ScGaAl2N4 in P-42m, #111, +1% biaxial strain parallel to (001) by PET-MAD-S 1.6+D3(BJ) (machine-learned potential) → average volume per atom 11.6 Å³ per atom
Na2InPS4 in I-42m by SG4 → average volume per atom 23.9 Å³ per atom
GePb2Te3 in P-3m1, #164, under 2 GPa by CAM-B3LYP → average volume per atom 31.7 Å³ per atom
Y2O3 in Pbcn by PBEsol → average volume per atom 13.8 Å³ per atom; vs measured: Y2O3 (Ia-3): volume = 14.87 Å³/atom (diffraction)
Ag2CuAl in P4mm by r2SCAN+rVV10 → average volume per atom 15.0 Å³ per atom
AlB3N4 in P-4m2, #115, under 3 GPa by BLYP → average volume per atom 7.1 Å³ per atom
Cs4Na4Po3Te in I4mm, #107 by PET-MAD-S 1.6 (machine-learned potential) → average volume per atom 41.9 Å³ per atom
CsKRbBiF6 in R3, #146 by SevenNet-l3i5 (machine-learned potential) → average volume per atom 22.5 Å³ per atom
GaAlInBP4 in Pm by LDA → average volume per atom 18.4 Å³ per atom
LiAg3ZrSe4 in P-43m, #215 by SevenNet-l3i5+D3(BJ) (machine-learned potential) → average volume per atom 25.1 Å³ per atom
Mg2SSe in R-3m, at 10 GPa by WC → average volume per atom 16.9 Å³ per atom
Ga4P3Sb in I-42m, #121 by r2SCAN → average volume per atom 22.1 Å³ per atom
InB4P3As2 in R3m, #160, under 1.5 GPa by HSE06 → average volume per atom 14.7 Å³ per atom
Pb5Te3SSe in Cm, #8 by SevenNet-0 (machine-learned potential) → average volume per atom 32.6 Å³ per atom
TiNiSb in P4/nmm, #129 by LDA → average volume per atom 15.8 Å³ per atom; vs measured: TiNiSb (F-43m): volume = 16.92 Å³/atom (diffraction)
Au4SnSiBi4 in Pm, +0.75% biaxial strain in the (001) plane by HSE06 → average volume per atom 26.3 Å³ per atom
RhNiAl2 in Fm-3m by BEEF-vdW → average volume per atom 13.0 Å³ per atom
Co4Ni4AsP3 in I4mm, #107 by PBEsol → average volume per atom 11.1 Å³ per atom
AsOF in R-3m, #166 by N12 → average volume per atom 12.6 Å³ per atom
CdNi2AuN in P4/mmm, #123 by PET-OMat-S (machine-learned potential) → average volume per atom 13.5 Å³ per atom
Co2Al2SnSi in Imma, #74 by HSE06 → average volume per atom 15.0 Å³ per atom
Al4N3P in P-43m, #215 by PET-OMAD-S (machine-learned potential) → average volume per atom 12.7 Å³ per atom
ZrNi2P2 in I4/mmm, #139 by BEEF-vdW → average volume per atom 13.2 Å³ per atom
TaIr7 in Fm-3m, #225 by BEEF-vdW → average volume per atom 14.9 Å³ per atom
Zr2VN3 in Immm, #71 by r2SCAN → average volume per atom 11.3 Å³ per atom
Tl2SCl6 in Fm-3m, #225 by LDA → average volume per atom 23.0 Å³ per atom
TaWS4 in P1, #1 by rVV10 → average volume per atom 19.2 Å³ per atom
NbSi4C5 in I-4, #82 by vdW-DF3-opt1 → average volume per atom 11.2 Å³ per atom
scheelite ScVO4, +0.75% biaxial strain parallel to (001) by PBEsol+U → average volume per atom 10.5 Å³ per atom; vs measured: unstrained ScVO4 (I41/amd): volume = 11.79 Å³/atom (296 K, diffraction)
fluorite-type LaH2 in Fm-3m by HISS → average volume per atom 15.1 Å³ per atom; vs measured: volume = 15.09 Å³/atom (diffraction)
Ti4CoSi in I422, #97 by MACE-MPA-0 (machine-learned potential) → average volume per atom 14.9 Å³ per atom
rhombohedral CsGeCl3 by SOGGA → average volume per atom 29.0 Å³ per atom